Computed values

When the Y-Pt-Al compound YPtAl (Pnma) (after r2SCAN structural relaxation, unit cell with b < a < c) is calculated with PBEsol, the G/A (ballistic) across (111) is 0.424 ×10¹⁵ S/m².

We ran transition-state theory on optB88-vdW//r2SCAN+rVV10 on the reaction O-H* + GaCl3 → O-GaCl2* + HCl on amorphous SiO2 with 4.1×10¹⁴ OH/cm² (cell footprint 1.45 nm², gas pressure set to 10 Pa) (remark: r2SCAN+rVV10 missed its lab check on sticking probabilities; one patch of a glass that a learned potential made; the reference surface relaxed to a lower form; the slab has a lower form) and found that its log kb (base 10, backward reaction, s⁻¹) at 250 °C is 12.2 and its log10 of the reaction probability per impingement at T = 250 °C is -0.6.

When an O atom (bonded to H and C) of intact adsorbed acetic acid on bare Ir(111) (coverage 0.98 per nm²) is calculated with RPBE ΔSCF on r2SCAN+rVV10 geometries (remark: not checked against measurements), the O 1s core-electron binding energy shift (ΔCEBE) from the O with bonded neighbours H and C in AcOH vapour, once the pre-adsorption work function is added to the surface value is -1.62 eV.

When gaseous Ir(EtCp) (name: (ethylcyclopentadienyl)iridium) is calculated with r2SCAN-D4//ωB97X-D3(BJ) (remark: not checked against measurements), the vertical IP is 6.43 eV, the ionization energy (adiabatic) is 6.38 eV, the vertical electron affinity (VEA) is 1.06 eV, the EA (adiabatic) is 1.16 eV and the anion vertical detachment energy is 1.30 eV.

When the reaction O-H* + MoO2Cl2 → O-MoO2Cl* + HCl at a full inhibitor layer of (dimethylamino)trimethylsilane (bound by SiMe3(NMe2) + H* → SiC3H9* + C2H7N; 2.0 per nm²), less one molecule per cell, on β-Si3N4(0001) with mixed OH/NH termination (6.0 and 6.0 groups per nm², respectively) (1.50 nm² supercell) is calculated with r2SCAN+rVV10 (remark: the slab has a lower form), the H–Cl distance between the reacting atoms in the transition state is 1.49 angstrom, the Mo–O distance between the reacting atoms in the transition state is 1.94 angstrom, the O–H distance between the reacting atoms in the transition state is 1.28 angstrom and the Mo–Cl distance between the reacting atoms in the transition state is 2.86 angstrom.

When the 24 Zn atoms in low-density amorphous structure of InGaZnO4 at 4.75 grams per cubic centimetre (no defects, quench #8) is calculated with r2SCAN (remark: such values missed their lab check; a learned potential made the glass), the site-averaged absolute value of C_Q for ⁶⁷Zn (all Zn sites) is 32.3 MHz, the mean absolute ⁶⁷Zn C_Q of the 5 ZnO3 sites is 50.1 MHz and the mean absolute ⁶⁷Zn C_Q of the 17 ZnO4 sites is 27.6 MHz.

We ran r2SCAN with HSE06 band edges on a hydrogen interstitial in rutile (TiO2) (under the most favourable growth conditions for the dopant, Δμ_H = -0.71 eV relative to the elemental phase) (remark: not checked against measurements) and found that its charge-state +1 formation energy (EF at the VB maximum) is -1.96 eV and its midgap formation energy is -0.27 eV.

When the aqueous conversion of [Cu(CH5N)(H2O)3]⁺ (roughly seesaw, singlet, ligand bound by 1 amine N) to [Cu(CH5N)(H2O)2]⁺ (T-shaped, singlet, ligand bound by 1 amine N) (balanced by liquid water; ligand, in any protonation state: methylamine) is calculated with PBE0-D3(BJ)/SMD//B3LYP-D4 with no outer waters (remark: not checked against measurements), the change in standard Gibbs free energy at 25 °C is -10.2 kJ mol⁻¹.

When F segregant at the N-terminated Rh(111)/WC-type TaN(0001) coincidence interface (area per solute 1.00 nm², supercell with 16:13 surface cells, rotation angle 13.9°, in-plane strains in TaN of 1.5% and 1.5%) is calculated with RPBE (remark: not checked against measurements; an idealized interface, with no sites tried inside the TaN), the min E_seg vs. substitutional solute in bulk Rh (E_seg < 0: segregation favored) is -1.80 eV.

We ran HSE06 on a vacancy of O next to a vacancy of Zr in monoclinic ZrO2 (P21/c) (charge -3, spin 1/2, on the O site with 3 Zr at a mean 2.09 Å, about C1 symmetry, nucleus: Zr with 6 O at 2.05 to 2.27 Å, 3.43 Å from the atom with the most spin) (remark: hardly checked against measurements for such a metal; much of the isotropic part may be the PAW potential's error; the isotropic part is numerically unsure by about 3 MHz; the orbital term is left out, and may be large; the isotropic part lacks core polarization) and found that its a_iso(⁹¹Zr) is -56.7 MHz.

When Cr-doped layered hexagonal AlN (25% of cation sites, layers held flat) (stress-free, Al36Cr12N48 SQS supercell, one configuration) is calculated with PBEsol (remark: not checked against measurements; an electronic state is unsure), the a-axis lattice parameter is 3.342 angstrom and the c-axis length is 4.113 angstrom.

We ran ωB97M-V/SMD//B3LYP-D4 on HF2⁻-mediated Y–O bond scission in the Y2O3 model cluster YF2(H2O)-OY(OH)2(H2O) in water (3 extra explicit H2O, [etchant] = 1 M, incoming ligand coordinates to the metal first) (remark: this method missed its lab check; rough, as its top isn't a saddle; the metal has fewer neighbors than in many solids, so may react far more easily than its film; the metal may hold too few waters; ωB97M-V's barriers on metals are below measured ones; forms with a further bridge, which can be much lower, were left out) and found that its overall free-energy barrier ΔG‡ (25 °C, largest climb from the reactants or any earlier minimum) is 40.2 kJ mol⁻¹ and its log10 of the per-bond transition state theory rate in s⁻¹ at 25 °C in 1 M etchant is 5.7.

We ran ωB97M-V//ωB97X-D3(BJ) on gaseous Ni(PMe3)⁺ (cation of: (trimethylphosphine)nickel) and found that its ground-state 2S + 1 value is 2.

We ran r2SCAN on MgIr2 (P63/mmc) and found that its a-axis length is 5.165 angstrom and its unit cell dimension c is 8.394 angstrom. As measured, MgIr2 (P63/mmc) has a = 5.169, c = 8.385 Å (diffraction).

We ran LAK on r2SCAN geometries on heavily niobium-doped SnO2 (P42/mnm) with 2.08% tin-site substitution (5.7×10²⁰ cm⁻³) (neutral dopants on a regular lattice, r2SCAN cell of the dopant-free crystal, SOC off) (remark: not checked against measurements; dopant states pin the Fermi level, so the carrier count is an estimate) and found that its electron Fermi energy (EF − Ec) from the unperturbed host band structure at the same carrier concentration is 0.727 eV and its N(EF) of the undoped host with rigid bands filled to the same electron concentration is 1e+21 per eV per cm³.

We ran HSE06 (partly with r2SCAN force constants) + T-matrix and Boltzmann transport on indium substituting for carbon in 4H-SiC (4H polytype, hexagonal carbon site, q = +1, 2 unpaired spins, without phonon-carrier scattering, defect density 1e20 cm⁻³, orientation-averaged) (remark: the same calculation in r2SCAN missed its lab check on dopants that give free carriers; the defect's scattering is probably a little low; leaves out scattering by the defect's spin or reorientation; from a small supercell, whose images affect the defect strongly) and found that its κ_lat at room temperature with the defect modeled as a pure force-constant perturbation is 192 W/(m K).

When one He atom in GeS2 with an amorphous structure (at one supercell's bottleneck, ringed by 9 Ge and 9 S atoms and centred 2.38 Å from the nearest atom of the empty host, with a closest He–S contact of 2.76 Å) is calculated with r2SCAN+rVV10 (remark: a learned potential made the glass), the length of the diffusive jump over the energy barrier is 3.7 angstrom, the net displacement of the most displaced host atom in the barrier-crossing event is 0.2 angstrom, the hopping barrier for that one jump from its shallower minimum, using coarser settings is 0.11 eV and the Em of that single hop from its lower-energy site (coarser settings) is 0.25 eV.

When parallel-stacked bilayer WSe2 at the midpoint of the sliding path from AbA BcB to AbA CaC (biaxial strain ε = -1%, site order: bottom to top, uppercase = anion) is calculated with rev-vdW-DF2 (remark: not checked against measurements; sensitive to the choice of valence shells), the total energy relative to the AbA BcB configuration is 15.67 meV per unit cell and the spacing of the atomic planes bounding the van der Waals gap is 3.314 angstrom.

When an F atom (bonded to W; F-W 1.87 Å) of intact adsorbed WF6 on bare AlN(10-10) surface (areal coverage of 1.08 per square nanometer) is calculated with r2SCAN ΔSCF on r2SCAN+rVV10 geometries (remark: its lab check passed, but had no case like this; partly dissociated, with a bond stretched by over 18%; at best metastable, as a reacted form is lower; less sure, as electrons probably drifted into a level that the hole pulls down), the F 1s XPS binding energy referred to the vacuum level of the surface before adsorption and calibrated to a single measured peak is 689.95 eV.

When the first intermediate in the aqueous cleavage of the Si-Si bond of SiH3-SiH3 (a cluster model of silicon) by water (helped by NH3) (3 further explicit waters, etchant at 1 mol/L, associative path; at this point: adduct) is calculated with B3LYP-D4/C-PCM, the length of the Si–Si bond to the leaving group is 2.352 angstrom, the Si–O distance to the incoming group is 1.931 angstrom and the new bond–leaving group bond angle is 95 °.

We ran transition-state theory on RPBE with PBEsol's prefactor on a single Ru adatom on Rh(111) under 1.5% of biaxial tension (remark: not checked against measurements; functionals disagree on its spin) and found that its surface-diffusion hop rate per path, lowest-barrier direction, 25 °C is 7.6e+08 s⁻¹, its surface-diffusion hop rate per path, lowest-barrier direction, 100 °C is 4.3e+09 s⁻¹, its surface-diffusion hop rate per path, lowest-barrier direction, 250 °C is 3.1e+10 s⁻¹ and its surface-diffusion hop rate per path, lowest-barrier direction, 400 °C is 9.4e+10 s⁻¹.

We ran r2SCAN + dilute-defect thermodynamics on IrSi (iridium silicide) (Pnma) (Si-rich by 0.2 at.%) (remark: this method missed its lab check on diffusion in compounds; the perfect crystal would probably distort at 0 K; the crystal distorts easily, so it may depend on the cell; may not be converged with the cell's size) and found that its Q_eff (Si interstitial, ∥ c, 300 °C), formation plus migration is 2.02 eV.

When gaseous RhO2 (partial pressure 10 Pa in 100 Pa of N2) is calculated with unimolecular rate theory on ωB97M-V//PBE0-D3(BJ) (remark: this method missed its lab check on main-group rates; unsure, as CCSD(T) disagrees; spin-contaminated), the common logarithm of the total one-step unimolecular decomposition rate constant, in s⁻¹, at 100 °C is -28.6, the common logarithm of the total one-step unimolecular decomposition rate constant, in s⁻¹, at 200 °C is -20.6, the common logarithm of the total one-step unimolecular decomposition rate constant, in s⁻¹, at 300 °C is -15.5 and the common logarithm of the total one-step unimolecular decomposition rate constant, in s⁻¹, at 400 °C is -11.9.

When the aqueous half-reaction [WO(OH)(H2O)4]²⁺ + H⁺ + e⁻ ⇌ [W(OH)2(H2O)4]²⁺ is calculated with ωB97M-V/C-PCM//B3LYP-D4 with no outer waters (remark: the same calculation in ωB97M-V/SMD missed its lab check), the standard potential E° vs. SHE is -0.28 V.